Calculations on cubic ordered Hf₀.₂₅Zr₀.₇₅S₂ (#215) with HSE06@PBE yield a theoretical band gap of 2.10 eV.

Experimentally, BaZr0.5Ti0.5O3 (alloy, Pm-3m) has a band gap of 3.3 eV (diffuse reflectance). With r2SCAN meta-GGA, we obtain for cubic ordered BaZr₀.₅Ti₀.₅O₃ (#225) a theoretical band gap of 2.71 eV.

Calculations on hexagonal WSeTe (#187) (-1.5% (0001) biaxial strain) with r2SCANh yield a theoretical band gap of 1.18 eV.

With GW (G0W0 from PBEsol), we obtain for cubic titanium orthosilicate (#216) a theoretical band gap of 7.25 eV.

Calculations on HfZrTiN3 (P3m1) (+3% biaxial strain in the (0001) plane) with DFT-LDA yield a theoretical band gap of 0.00 eV.

Calculations on cubic perovskite barium ruthenium trioxide (under an applied pressure of 2 GPa) with r2SCAN meta-GGA yield a theoretical band gap of 0.00 eV.

With r2SCAN meta-GGA, we obtain for tetragonal HfZrAs₃Se (#99) (+3% (110) biaxial strain) a theoretical band gap of 0.00 eV.

Calculations on trigonal CsAg₃O₂ (#164) (-0.8% (0001) biaxial strain) with DFT (PBE) yield a theoretical band gap of 1.33 eV.

Experimentally, unstrained RbBr (rocksalt, Fm-3m) has a band gap of 7.4 eV. Calculations on cubic rubidium bromide (#225) (cell parameters taken from RbI) with HSE06@PBE yield a theoretical band gap of 4.94 eV.

Calculations on a sheet of HfVSe4 with HSEsol yield a theoretical band gap of 0.00 eV.

Calculations on orthorhombic RbAuSe (#63) (+0.8% (100) biaxial strain) with HSE06@PBE yield a theoretical band gap of 2.54 eV.

With DFT (PBEsol), we obtain for monoclinic IrNi₃Si₄ (#9) a theoretical band gap of 0.00 eV.

With HSE06 hybrid DFT, we obtain for monoclinic Sc₂Ti₂S₇ (#12) a theoretical band gap of 1.44 eV.

With HSE06@PBE, we obtain for NaLiTaNbO6 (C2) a theoretical band gap of 5.84 eV.

With LDA (VWN), we obtain for rhombohedral RhCo₃Pt (#160) (+1.6% (0001) biaxial strain) a theoretical band gap of 0.00 eV.

Calculations on CrB-type NdGa (-1% (010) biaxial strain) with DFT (PBE) yield a theoretical band gap of 0.00 eV.

Calculations on rhombohedral CdSiN₂ (#160) (cell parameters taken from ZnSiN₂) with DFT (PBE) (remark: doubtful: the gap is so narrow that the bands may be crossed or inverted) yield a theoretical band gap of 0.12 eV.

Calculations on orthorhombic AgNiCu₂Al₄ (#47) (+3% (001) biaxial strain) with DFT (PBE) yield a theoretical band gap of 0.00 eV.

Calculations on orthorhombic Ag₂PbGeO₄ (#40) with mBJ yield a theoretical band gap of 2.19 eV.

Calculations on rhombohedral YInSc₂O₆ (#155) with PBEsol0 yield a theoretical band gap of 4.46 eV.

Experimentally, ZnS (P63mc) has a band gap of 3.91 eV (2H, 2 K, gap at Gamma). Calculations on wurtzite ZnS (P63mc) with DFT (PBE) yield a theoretical band gap of 2.07 eV.

Calculations on rhombohedral potassium metaniobate (#160) (under an applied pressure of 2 GPa) with RPBE yield a theoretical band gap of 2.15 eV.

Calculations on Sr2Ca2As2O (Cmm2) (+2% biaxial strain in the (100) plane) with PBE0@PBE yield a theoretical band gap of 2.74 eV.

With r2SCAN meta-GGA, we obtain for CaZn2 (P6/mmm) a theoretical band gap of 0.00 eV.